First-principles data

At the DFT-r2SCAN level, hexagonal AlNbTiC [No. 187] shows a ρ_ph(300 K) in the ab plane of 19.17 μΩ-cm, a ρ_c (phonon-limited, 300 K) of 39.06 μΩ-cm, an electron-phonon coupling constant λ of 0.226 and an electron mean free path (EMFP) at 300 K of 9.758 nm. Experiment gives AlNbTiC (P63/mmc) a resistivity of 78 μΩ cm (300 K).
According to DFT-HSE06, Ac3LuO6 [Cm] has a V/N of 17.4 A^3/atom.
At the rSCAN level, tetragonal ZrSrO₂Se [No. 99] shows a formation energy of -3.08 eV atom⁻¹.
At the LDA+U level, tetragonal Mo₂SrBaO₈ [No. 119] shows a V/N of 17.0 A^3/atom.
According to MACE-MPA-0+D3(BJ) (machine-learned potential), monoclinic Zn₂PbCs₂S₄ [No. 12] has a min. optical phonon freq. at Γ (imag. as negative) of 40.02 cm-1.
At the DFT-PBEsol level, rhombohedral ordered Cd₀.₈Mg₀.₂Te [No. 160] shows an elastic constant C13 of 27.35 GPa, an elastic constant C33 of 64.75 GPa, an elastic constant C44 of 11.73 GPa, a Poisson's ratio ν_H in the Hill approximation of 0.348, a v_L (polycrystal) of 3.277 km s⁻¹ and a transverse elastic wave velocity in the polycrystal of 1.582 km s⁻¹.
According to PET-MAD-S 1.6 (machine-learned potential), trigonal LiRbTeBr₆ [No. 149] has a bulk modulus of 11 GPa.
At the DFT-r2SCAN level, tetragonal CuSrGe₃ [No. 107] (remark: without LO-TO splitting) shows a highest Γ-point phonon frequency of 218 cm-1.
At the GFN1-xTB (tight binding) level, monoclinic Bi₂Se₅ [No. 12] shows a V/N of 24.8 A^3/atom.
At the SevenNet-l3i5 (machine-learned potential) level, cubic Ga₂OsTi [No. 216] shows a formation energy of -0.16 eV atom⁻¹.
At the DFT-PBEsol level, rhombohedral ordered Mg₀.₇₅Zn₀.₂₅Se [No. 166] shows a bulk modulus of 69 GPa.
At the DFT-PBEsol level, cubic RuTaLiSi [No. 216] shows a V/N of 13.4 A^3/atom.
At the rSCAN level, orthorhombic Hf₂ScN₂ [No. 71] shows an electronic density of states near the Fermi level (within about 0.2 eV) of 0.459 states/eV per atom.
At the DFT-HSE06 level, tetragonal ZnAgCuGeS₄ [No. 82] (+2.25% shear strain between [110] and [001]) (remark: without LO-TO splitting) shows a highest Γ-point phonon frequency of 381 cm-1.
At the DFT-PBEsol level, monoclinic PbSnGe₃Si₃ [No. 6] (-1% biaxial strain in the (001) plane) (remark: without LO-TO splitting) shows a highest Γ-point phonon frequency of 393 cm-1.
According to BEEF-vdW, tetragonal GaAg₅Ca [No. 119] has an electronic density of states near the Fermi level (within about 0.2 eV) of 0.364 states/eV per atom.
At the DFT-PBEsol level, tetragonal barium metaantimonate (BaSb₂O₆) [No. 123] (+2% biaxial strain in the (001) plane, other dimensions held) shows an electronic density of states near the Fermi level (within about 0.2 eV) of 0.277 states/eV per atom, an energy difference ΔE with respect to the unstrained lattice of 11.78 meV/atom and a mean in-plane stress σ_∥ (positive = tensile) of 6.257 GPa.
According to DFT-PBEsol, trigonal HgCdSSe [No. 156] (remark: without LO-TO splitting) has a highest Γ-point phonon frequency of 281 cm-1.
At the SCAN+rVV10 level, L12 Mn₃Ge [No. 221] shows a magnetization M of 2.19 Bohr magnetons per atom. Measurements on Mn3Ge (D0_22, I4/mmm) find a saturation moment per atom of 0.23 μB (298 K, composition Mn3.4Ge).
According to DFT-r2SCAN, Zn3SSeTe [Imm2] has an orientationally averaged effective hole mass (harmonic average) of 0.293 m_e.
According to PET-OMat-S (machine-learned potential), rhombohedral InTi₂B₆ [No. 166] has a formation energy of -0.33 eV atom⁻¹.
According to DFT-r2SCAN, monoclinic Cu₂Lu₂Sr₂SeS₅ [No. 8] has a conduction-band effective mass of 0.57 m_e.
According to DFT-r2SCAN, rhombohedral NiCo₂Ge₂ [No. 160] (at 4 GPa) has an electronic density of states near the Fermi level (within about 0.2 eV) of 0.479 states/eV per atom.
According to HSE12s, hexagonal IrLu [No. 194] has a V/N of 21.4 A^3/atom. Experimentally, IrLu (Pm-3m) has a volume of 18.46 Å³/atom (diffraction).
According to WC, L12 Mn3Pt [Pm-3m] (+1.2% uniaxial strain along [110]) has an electronic density of states near the Fermi level (within about 0.2 eV) of 1.306 states/eV per atom, a Fermi velocity averaged over the Fermi surface of 2.458 10⁵ m/s, a degree of spin polarisation around E_F of -38.08 % and a largest local spin magnetic moment μ_spin of 3.586 μ_B. Experiment gives unstrained Mn3Pt (Cu3Au type, Pm-3m) an ordered moment of 3 μB (for Mn, 77 K, atomically ordered).
According to mBJ, rhombohedral Sn₃TiS₅Se₃ [No. 160] has an orientationally averaged effective hole mass (harmonic average) of 0.780 m_e.
According to vdW-DF3-opt1, tetragonal Zn₂MgSbS₄ [No. 121] has a V/N of 22.8 A^3/atom.
According to DFT-HSE06, LiBC [P-6m2] has an electronic density of states near the Fermi level (within about 0.2 eV) of 0.032 states/eV per atom.
At the PET-OMat-S (machine-learned potential) level, tetragonal sodium aluminum iodide (NaAlI₄) [No. 82] shows an elastic constant C44 of 2.99 GPa, a Poisson's ratio ν_H in the Hill approximation of 0.261, a v_L (polycrystal) of 1.329 km s⁻¹, a transverse elastic wave velocity in the polycrystal of 0.755 km s⁻¹ and a Debye temperature from elastic constants of 67.37 K.
At the DFT (LDA) level, orthorhombic PtV₂Si₂ [No. 71] shows a V/N of 13.4 A^3/atom.
At the DFT-PBEsol level, orthorhombic ordered Mo₀.₅W₀.₅Ge₂ [No. 65] shows a theoretical energy gap of 0.00 eV.
According to HSE06+D3, SbSBr [C2/m] (at 2 GPa) has a min. optical phonon freq. at Γ (imag. as negative) of 44.72 cm-1.